Computed values

| compound | symmetry | system | theory | result | experiment |
|---|---|---|---|---|---|
| zinc oxide | - | - | r²SCAN | computed bandgap 1.2 eV | band gap 3.2 eV (wurtzite) |
| GaCoSr3O6 | #167 | spin-unpolarized | r²SCAN | volume 13 Å^3/atom | - |
| pyrochlore In2Mn2O7 | - | - | HSE | E_f -1.6 eV per atom | - |
| Cd4Ag7NaSi4S16 | #1 | - | r2SCANh | volume 22 Å^3/atom | - |
| lithium aluminum telluride | #122 | - | r2SCAN+rVV10 | E_f -0.8 eV per atom | - |
| defect chalcopyrite zinc gallium telluride | #82 | - | HSE06+D3 | volume 29 Å^3/atom | - |
| OsCd8Hg3Se12 | #1 | spin-unpolarized | r2SCAN+rVV10 | volume 28 Å^3/atom | - |
| Ir2Ru | #71 | - | r²SCAN | bulk modulus K 368 GPa | - |
| CuSbSe | #31 | - | r²SCAN | bulk modulus K 73 GPa | - |
| Ca3Ni14Si | Cmmm | interstitial H | r²SCAN | binding energy for single-H insertion 0.26 eV; lattice volume expansion due to a single hydrogen interstitial 3.0 Å^3; change in total magnetization of the cell upon insertion of one H atom -0.52 μB | - |
| TlPdEr | #189 | - | r²SCAN | volume 22 Å^3/atom | volume 21.24 Å³/atom (diffraction) |
| Sc8WIn23 | P4/mmm | dilute W solute | r²SCAN | solution energy E_sol of the solute 1.71 eV; dissolution energy per dopant atom at saturation 1.71 eV; dopant relaxation volume -16.1 Å^3; solute-vacancy binding energy -0.29 eV | - |
| VNdGe3 (11-20) | #194 | - | GGA-PBEsol | work function 4.5 eV | - |
| Ti6Sn2As | P-62m | - | r²SCAN | E_f -0.6 eV per atom | - |
| GaInAg2Se4 | #121 | - | HSE | computed smallest direct band-gap energy Eg,dir 0.81 eV; computed band gap including spin-orbit coupling 0.72 eV | AgGa0.5In0.5Se2 (alloy, I-42d): band gap 1.4 eV (optical transmission edge) |
| Nb9IrSe20 | #2 | scheme: MBD-FI, parts: layers | HSE06+MBD-FI (on r2SCAN+rVV10's structures) | exfoliation energy at the HSE06+MBD-FI level 21.3 meV/Å² | - |
| InAg5Ba | #119 | - | r²SCAN | bulk modulus K 65 GPa | - |
| gallium antimonide | - | - | r2SCAN+rVV10 | density 5.58 g/cm^3; energy relative to competing phases -204 meV/atom; atomization energy per atom 3.11 eV per atom | density 5.6146 g/cm³ (zinc blende, 300 K, X-ray density), cohesive energy 134 kcal/mol |
| NiAs-type BaO | P63/mmc | - | HSE | computed bandgap 3.8 eV | BaO (rocksalt, Fm-3m): band gap 4.0 eV |
| Ir2Si (013) | #62 | - | LDA | work function 5.5 eV | - |
| ZnMg2Se2S | #4 | - | r2SCANh | volume 24 Å^3/atom | - |
| CaSr3O4 | #221 | Ca_{i} defect | r2SCAN, against HSE06's band edges | ionization energy of the deepest defect level, measured from the nearer band edge 0.81 eV | - |
| ZnCd2Te3 (010) | #9 | - | the study of adsorption in HSE06 (starting from r2SCAN+rVV10's structures) | HSE06 ΔE_ads(O) 2.14 eV; HSE06 ΔE_ads(S) 0.79 eV; HSE06 adsorption energy of O relative to that of S 1.36 eV | - |
| Sc4ZnS2 | Cmcm | - | r2SCAN, for its lowest face | surface formation energy per unit area 0.95 J m-2; work function Φ 3.38 eV | - |
| Cu3MoSi8P12 | #1 | - | r²SCAN | bulk modulus K 103 GPa | - |
| Pd2Gd5Sb | #140 | - | r²SCAN | volume 26 Å^3/atom | - |
| Ga2Sr3O6 (10-1) | #4 | - | r²SCAN | γ_surf 0.9 J m-2 | - |
| GdSI | #59 | - | r2SCAN+rVV10 | net magnetization 0.0 μB per atom | - |
| Lu3B5O12 | #53 | - | r²SCAN | E_f -3.1 eV per atom | - |
| HfScSi2 | #38 | - | r²SCAN | computed bandgap 0.0 eV | - |
| CoIn8Ga7Sb16 | I-42m | - | r2SCANh | computed bandgap 0.0 eV | - |
| CoSc2Si2 (20-1) | #12 | - | RPBE | ΔE_H (RPBE) -0.236 eV | - |